Computed values

Q: What does DFT (r2SCAN) give for Ca₄NiPd₃Zn₂ [C2, #5]?
A: The mean distance from the Ni site to its 10 nearest neighbours is 2.871 Å.

Task: estimate the rMS-RPBEl result for Ti₂WAl₂ [C2/m, #12] (remark: doubtful: it includes the strain energy of another functional's geometry).
Answer: energy of formation -0.23 eV/atom

Task: estimate the DFT-LDA result for Si₂H₇NS [Cc, #9] (+0.75% biaxial strain in the (001) plane).
Answer: mean electron mass 0.60 m_e

Task: estimate the PET-OMat-S (machine-learned potential) result for Sc3As2Se [P-3m1] (+1% uniaxial strain along [11-20]).
Answer: energy relative to the unstrained cell 0.695 meV/atom and uniaxial stress, positive in tension 1.094 GPa

Task: estimate the DFT (r2SCAN) result for FePtCu [Imm2] (spins parallel).
Answer: density of states within about 0.4 eV of the Fermi level 0.485 states/eV per atom, spin polarisation near the Fermi level -44.34 % and largest spin moment on one atom 3.193 μB

Task: estimate the vdW-DF2 result for MgRh2S4 [Fd-3m].
Answer: bulk modulus 84 GPa

Task: estimate the DFT (PBEsol) result for K2LiScBr6 [I4/m].
Answer: calculated band gap 3.14 eV

Q: What does DFT (PBEsol) give for Rb2GeCl4 [C2/m]?
A: The calculated smallest direct gap is 2.898 eV.

Task: estimate the hybrid DFT (HSE06) result for ScBiO₄ [Cmmm, #65] (+1% biaxial strain in the (010) plane).
Answer: calculated smallest direct gap 1.682 eV, median energy of the optical transitions 8.362 eV, energy relative to the unstrained cell 3.412 meV/atom and mean in-plane stress, positive in tension 4.618 GPa

Task: estimate the DFT (PBEsol) result for Rh₃Te₂ [R32, #155].
Answer: volume 19.5 Å³/atom
In experiments on Rh3Te2 (Cmcm), the volume is 17.70 Å³/atom (diffraction).

Task: estimate the MACE-MPA-0 (machine-learned potential) result for Nb₄W₂CoAl [R3̄m, #166].
Answer: elastic constant C44 55.25 GPa, Poisson's ratio (Hill average) 0.368, longitudinal speed of sound in a polycrystal 5.192 km/s, transverse speed of sound in a polycrystal 2.373 km/s and elastic Debye temperature 314.8 K

Q: What does EAM (force field) give for AgCu7 [P2/m]?
A: The bulk modulus is 101 GPa.

Q: What does DFT (r2SCAN) give for cesium tetrafluoroaurate [P4/mmm, #123]?
A: The energy of formation is -1.82 eV/atom.

Task: estimate the DFT (r2SCAN) result for LiAg₂TaSe₄ [I4̄, #82] (-4.5% uniaxial strain along [100], other dimensions held).
Answer: energy relative to the unstrained cell 9.260 meV/atom and uniaxial stress, positive in tension -2.548 GPa

Q: What does DFT (r2SCAN) give for RuCo [Pmma, #51]?
A: The density is 11.01 g/cm³, the mean distance to the nearest neighbour is 2.536 Å, the lattice constant a is 4.147 Å, the lattice constant b is 2.631 Å, the lattice constant c is 4.425 Å and the mean distance from the Co site to its 12 nearest neighbours is 2.572 Å.

Task: estimate the WC result for InRuNi₂C [P4/mmm, #123].
Answer: density of states within about 0.2 eV of the Fermi level 0.508 states/eV per atom